Simulation summary

Calculations on layered LiNbO2 with PET-MAD-S 1.6 (machine-learned potential) yield a volume of 9.6 A^3/atom. In the lab, LiNbO2 (P63/mmc) shows a volume of 9.66 Å³/atom (diffraction).
With PET-OMAD-S (machine-learned potential), we obtain for Pb4CdTe5 (#166) a volume of 32.0 A^3/atom.
With PBEsol, we obtain for PbSc2SnO6 (#146) a volume of 12.9 A^3/atom.
With HSE06, we obtain for Tl2PdHgBr6 (#12) (on the lattice of Tl2PdHgCl6) a calculated lowest direct band-gap energy E_dir of 2.133 eV.
With r2SCAN, we obtain for BaVZnF6 (#149) a volume of 15.8 A^3/atom.
With MS-B86bl, we obtain for V4Ni (#12) (+1.5% biaxial strain in the (001) plane) a DOS near E_F (about ±0.2 eV) of 1.017 states/eV per atom.
With WC, we obtain for In3AlAs4 (#115) (remark: doubtful: it includes the strain energy of another functional's geometry) a ΔH_f of -0.25 eV per atom.
Calculations on Na2Li4PSb (#25) with HISS+SOC (remark: without LO-TO splitting) yield a top zone-centre optical mode of 467 cm-1.
With HSE06, we obtain for Ca4AuCu (I422) (+2% biaxial strain in the (001) plane) a volume of 30.6 A^3/atom.
With r2SCAN, we obtain for LaSc3S4 (Pm-3m) (remark: without LO-TO splitting) a top zone-centre optical mode of 378 cm-1.
With PET-OMAD-S (machine-learned potential), we obtain for Cd2ZnS2Se (#44) an average κ_L at 300 K of 9.779 W/(m K) and an orientation-averaged phonon thermal conductivity at 300 K for isotopically pure material of 10.09 W/(m K).
With PET-OMat-S (machine-learned potential), we obtain for Au3Rh (Pm-3m) a lowest zone-centre optic mode frequency (negative when imaginary) of 86.96 cm-1.